First-principles data

Formula & Symmetry & Case & experiment & Functional & Remark & Highest zone-center phonon frequency [cm-1] \\
\hline
BaGa2H2 & P-3m1 & -1.5% uniaxial strain along [0001] & - & PBEsol & without LO-TO splitting & 1391 \\
Ga3InSb4 & P3m1, #156 & - & - & PET-MAD-S 1.6+D3(BJ) (machine-learned potential) & without LO-TO splitting & 222 \\
HfO6Sr2Zr & I4/m, #87 & - & - & MACE-MPA-0 (machine-learned potential) & without LO-TO splitting & 775 \\
B2 MoW & Pm-3m, #221 & +0.75% isotropic strain within the (001) plane & - & EAM (force field) & without LO-TO splitting & 193 \\
GeO6Ti2 & C222, #21 & - & - & PBE & without LO-TO splitting & 968 \\
K3O8Ta & I-42m, #121 & +1.5% isotropic strain within the (001) plane & unstrained K3O8Ta (I-42m): highest zone-centre phonon 833 cm⁻¹ (powder, room-temperature Raman) & r2SCAN+D3(BJ)-ATM & without LO-TO splitting & 904 \\
SbTe3Tl3 & R3m, #160 & - & - & MACE-MPA-0 (machine-learned potential) & doubtful: it relaxed to a cell whose proportions differ from the given one's by over 8%; without LO-TO splitting & 149 \\
YSc4InN6 & Cm & +1.2% shear strain between [010] and [001] & - & PBEsol & without LO-TO splitting & 639 \\
HgMgO2 & P3m1, #156 & - & - & PET-OMat-S (machine-learned potential) & without LO-TO splitting & 566 \\
LiScS2 & R-3m & - & - & r2SCAN & without LO-TO splitting & 372 \\
Si2Tc2Th & I4/mmm, #139 & -1.6% isotropic strain within the (001) plane & - & r2SCAN & doubtful: the k-mesh, or the interpolation on it, may be too coarse; without LO-TO splitting & 385 \\
Mn2Pd & P-3m1, #164 & - & - & PBE & not the ground state; without LO-TO splitting & 253 \\
O6Si2Ti & C222, #21 & - & - & SevenNet-0 (machine-learned potential) & without LO-TO splitting & 1129 \\
GeSi3 & P3m1, #156 & - & Si0.75Ge0.25 (diamond-type random alloy, Fd-3m): highest zone-centre phonon 502 cm⁻¹ (film, 300 K, Raman scattering) & PBEsol & without LO-TO splitting & 491 \\
Cd2MgSe4Zn & P3m1, #156 & - & - & MACE-MPA-0+D3(BJ) (machine-learned potential) & without LO-TO splitting & 300 \\
Cd4HgS5 & Imm2, #44 & (001) plane strained biaxially by +3%, remaining dimensions unchanged & - & PBEsol & without LO-TO splitting & 266 \\
Pt2CdZn & P4/mmm & - & - & PW91 & without LO-TO splitting & 196 \\
TiPtNi2Si4 & Pm & - & - & PET-OMat-S (machine-learned potential) & without LO-TO splitting & 411 \\
PbCaTi2O6 & I-42m & - & - & PBE & without LO-TO splitting & 773 \\
B2 TiRu & Pm-3m & +3.6% biaxial strain in the (111) plane & - & PBEsol & without LO-TO splitting & 235 \\
NiSi2Ta & P4/mmm, #123 & - & - & MACE-MPA-0 (machine-learned potential) & without LO-TO splitting & 308 \\
MgO2Zn & P-6m2, #187 & uniaxial strain ∥ [0001]: -0.8% & - & revPBE+D3(BJ) & without LO-TO splitting & 526 \\
3C-CSi & F-43m, #216 & - & highest zone-centre phonon 797.5 cm⁻¹ (3C (zinc blende), 292 K, FTIR reflectance) & GFN1-xTB (tight binding) & without LO-TO splitting & 687 \\
MoSeTe & P-6m2, #187 & (0001) plane strained biaxially by -2.25%, remaining dimensions unchanged & - & PBE+D3(BJ) & without LO-TO splitting & 344 \\